| Formula | Symmetry | Method | Remark | Result | experiment |
|---|---|---|---|---|---|
| cubic CoF$_2$ | Pa$\bar{3}$, No. 205 | HSE | - | sizes of the largest moments within atomic spheres (Co) 2.67 μB | CoF2 (P42/mnm): ordered moment = 2.57 μB (for Co, at a low temperature) |
| orthorhombic MgV$_2$O$_2$(BO$_3$) | Pbam, No. 55 | HSE | - | sizes of the largest moments within atomic spheres (V) 2.14 μB | - |
| monoclinic Ca$_2$TaVO$_6$ | P2$_1$/c, No. 14 | HSE | - | sizes of the largest moments within atomic spheres (V) 1.51 μB | - |
| rhombohedral LiPaNSe | R$\bar{3}$m, No. 166 | HSE | HSE06's gap comes out well under the semilocal one, so its electrons may have settled in another state | sizes of the largest moments within atomic spheres (Pa) 0.53 μB | - |